TaCu5 (No. 123) by HSEsol+SOC -> average volume per atom 12.6 Å³/atom
SrCa2O3 (No. 164), at 4 GPa by r2SCAN meta-GGA -> average volume per atom 14.5 Å³/atom
MoN (molybdenum mononitride) (No. 194), +0.75% strain applied along the [0001] axis by DFT-LDA -> average volume per atom 9.7 Å³/atom; vs measured: unstrained MoN (P63mc): volume = 10.01 Å³/atom (diffraction)
B11 TiAu, +1.6% strain applied along the [001] axis by HSE06 hybrid DFT -> average volume per atom 16.8 Å³/atom; vs measured: unstrained TiAu (Pm-3m): volume = 17.23 Å³/atom (diffraction)
Zr2TiPd2In3 (Amm2) by HSE06 hybrid DFT (remark: doubtful: the cell isn't fully relaxed) -> average volume per atom 19.7 Å³/atom
PbZn3Te2Se2 (Cmm2) by HSE06 hybrid DFT -> average volume per atom 28.6 Å³/atom
MgYIr2Ge2 (No. 164) by GGA-PBEsol -> average volume per atom 17.2 Å³/atom
Ba2ZnGe (No. 225) by MS1 -> average volume per atom 33.4 Å³/atom
ZrZnSn2 (P4/mmm) by GGA-PBEsol -> average volume per atom 20.6 Å³/atom
Ti3WZn2 (No. 123) by r2SCAN meta-GGA -> average volume per atom 15.6 Å³/atom
TiV2Sb (No. 131) by rev-vdW-DF2 -> average volume per atom 15.8 Å³/atom
Fr2MnCdBrCl5 (No. 8) by HSE06 hybrid DFT -> average volume per atom 32.8 Å³/atom